Calculated properties

Within PBE, Ge$_{2}$S$_{3}$Sb$_{2}$Se$_{2}$ [Cm, no. 8] is found to have an atomic volume of 26 A^3/atom.

Within WC, a (001)-oriented AlBMo MAB phase surface (6.2 Å thick film) (remark: doubtful: it includes the strain energy of another functional's geometry) is found to have a γ$_{surf}$ of 3.0 J/m2.

A Zn atom occupying a Ni lattice site (Zn$_{Ni}$) (next to 8 Fe and 4 Pt) in CoFe$_{4}$Ni$_{2}$Pt [P4/mmm, no. 123] (1 in every 8 substituted) was studied in r2SCAN, where its electronic density of states near the Fermi level (within about 0.4 eV) equals 0.697 states/eV per atom, its spin polarization P close to the Fermi level equals -61.08 %, its total magnetization of the cell equals 57.78 Bohr magnetons and its maximum spin magnetic moment on a single atom equals 2.955 Bohr magnetons.

The (001) surface of TiGeSi [C2/c] (10.9 Å film) was studied in PBE, where its electronic density of states near the Fermi level (within about 0.2 eV) equals 0.685 states/eV per atom.

Within PBE, a Cl atom occupying a N lattice site (Cl$_{N}$) (site 2 of 2) in δ-molybdenum mononitride [P6$_{3}$mc, no. 186] (1 in every 16 substituted) is found to have an electronic density of states near the Fermi level (within about 0.4 eV) of 0.434 states/eV per atom.

Within PBE+D3(BJ), a sheet of lead(II) oxide (PbO) [Pmn2$_{1}$, no. 31] (1 monolayer) is found to have a formation enthalpy of -1.0 eV atom⁻¹.

Within r2SCAN, In$_{2}$SeTe [R3m, no. 160] (remark: doubtful: it includes the strain energy of another functional's geometry) is found to have a formation enthalpy of -0.6 eV atom⁻¹.

Within HSE06, the (100) surface of SiO2 [Pna21] (12.7 Å film) is found to have an E$_{vac}$ − E$_{CBM}$ of 4.0 eV. In experiments on SiO2 (amorphous), the electron affinity is 0.9 eV (298 K).

Within LDA, a sheet of CdCl$_{4}$Mn [C2/m, no. 12] (N = 2 layers) is found to have a magnetic moment of 0.8 μB/atom.

Within LDA, a Ge atom occupying a Sc lattice site (Ge$_{Sc}$) in Al$_{2}$O$_{6}$ScY [R3, no. 146] (1 in every 4 substituted) is found to have a total magnetization of the cell of 1 Bohr magnetons and a maximum spin magnetic moment on a single atom of 0.145 Bohr magnetons.

a (11-20)-oriented Ag$_{2}$In surface [R-3m, no. 166] (6.3 Å thick film) was studied in PBE, where its electronic density of states near the Fermi level (within about 0.2 eV) equals 0.439 states/eV per atom.

Within rSCAN, a neutral Hg-site vacancy (V$_{Hg}$) (site 4 of 4) in Hg$_{4}$Te$_{5}$Zn [Cm, no. 8] (30-atom simulation cell) is found to have a theoretical E$_{LUMO}$ − E$_{HOMO}$ of 0.000 eV.

The (11-20) surface of Zn2SSe [R3m] (7.9 Å film) was studied in PBE, where its ionization energy equals 5.9 eV.

a (100)-oriented BaHfO$_{6}$SrTi surface [I-4, no. 82] (8.5 Å thick film) was studied in PBEsol, where its theoretical band gap equals 2.8 eV.

CrTe$_{3}$V [R-3, no. 148] was studied in LAK, where its magnetic moment equals 1.0 μB/atom.

Within PBE+D3(BJ), Cl substituting for S (site 3 of 4) in HfZrTi2S8 [P2/m] (6.25% Cl) is found to have a unit-cell parameter a of 6.033 Å, a unit-cell edge length b of 3.483 Å, a c-axis length of 11.34 Å, a mean dopant-site bond length (CN = 3) of 2.613 Å and a volume change per atom of -0.215 %.

A neutral S-on-Se antisite defect (S$_{Se}$) (next to 3 Sc) in NbS$_{2}$ScSe$_{2}$ [P3m1, no. 156] (24-atom simulation cell) was studied in PBE+D3(BJ), where its electronic density of states near the Fermi level (within about 0.4 eV) equals 0.701 states/eV per atom.

Within LDA, a sheet of r-boron nitride [R3m, no. 160] (N = 3 layers) is found to have a theoretical band gap of 4.1 eV. In the lab, BN (R3m) shows an optical gap of 6.15 eV (film, 1 layer, 4 K, deep-UV reflectance contrast).

An I atom occupying a Te lattice site (I$_{Te}$) (next to 4 Cd) in Cd$_{2}$MgSeTe$_{2}$ [P3m1, no. 156] (1 in every 8 substituted) was studied in r2SCAN, where its unit-cell parameter a equals 4.510 Å, its c-axis length equals 11.26 Å, its mean dopant-site bond length (CN = 4) equals 3.047 Å and its volume change per atom equals 2.460 %.

Within PBE, a Ba atom occupying a La lattice site (Ba$_{La}$) in Al$_{6}$La [P4/nbm, no. 125] (1 in every 4 substituted) (remark: doubtful: it includes the strain energy of another functional's geometry) is found to have a substitution energy of 1.1 eV.

Within LDA, InO$_{3}$Sc [R3c, no. 161] is found to have a theoretical band gap of 2.8 eV.

Within PBE, Cu$_{3}$Sn [P6$_{3}$/mmc, no. 194] is found to have a formation enthalpy of 0.0 eV atom⁻¹. In experiments on Cu3Sn (ε), the formation enthalpy is -31 kJ/mol (298 K).

Y4Hf3SnO14 [R-3m] was studied in LDA, where its directionally averaged hole effective mass (harmonic mean) equals 1.094 m_0.

a (100)-oriented MoN$_{2}$W surface [Imm2, no. 44] (4.3 Å thick film) was studied in r2SCAN+rVV10, where its electronic density of states near the Fermi level (within about 0.2 eV) equals 0.660 states/eV per atom.

Within PBE, the (11-20) surface of CdHgS2 [P3m1] (4.2 Å film) is found to have an E$_{vac}$ − E$_{CBM}$ of 3.9 eV.

Within PBE, a (11-20)-oriented CGeSi$_{2}$ surface [R3m, no. 160] (6.8 Å thick film) is found to have an electron work function of 4.5 eV.

Within PBEsol, the (010) surface of NiCu2 [Immm] (3.5 Å film) is found to have an electronic density of states near the Fermi level (within about 0.2 eV) of 1.039 states/eV per atom.

Within r2SCAN, the (110) surface of B2 RuTi [Pm-3m] (4.4 Å film) (remark: doubtful: it includes the strain energy of another functional's geometry) is found to have a γ$_{surf}$ of 2.6 J/m2.

Within r2SCAN, a sheet of BiSbSe$_{2}$Te is found to have an E$_{vac}$ − E$_{CBM}$ of 4.6 eV.

ZrTi3O8 [C222] was studied in MACE-MPA-0 (machine-learned potential), where its energy of mixing ΔE$_{mix}$ (reference states: TiO$_{2}$ and ZrO$_{2}$, both in space group I41/amd) equals 18.27 meV per atom.

Al$_{5}$As$_{6}$Ga$_{2}$InP$_{2}$ [Pm, no. 6] was studied in PET-OMat-S (machine-learned potential), where its Hill-averaged shear modulus G$_{H}$ equals 39.04 GPa, its Young's modulus (Voigt–Reuss–Hill average) equals 97.72 GPa, its maximum zone-centre vibrational frequency of the computational cell equals 415.7 1/cm, its energy of mixing ΔE$_{mix}$ (reference states: In$_{3}$GaPAs$_{3}$ and Al$_{3}$GaPAs$_{3}$, both in space group Pm) equals 3.646 meV per atom, its Poisson's ratio ν$_{H}$ in the Hill approximation equals 0.251 and its empirically predicted hardness H$_{V}$ equals 5.895 GPa.

Within SCAN, a (10-10)-oriented 4H-zinc sulfide surface (16.7 Å thick film) is found to have an E$_{vac}$ − E$_{CBM}$ of 3.9 eV. When ZnS (phase not stated) is measured, the electron affinity is 3.9 eV (300 K).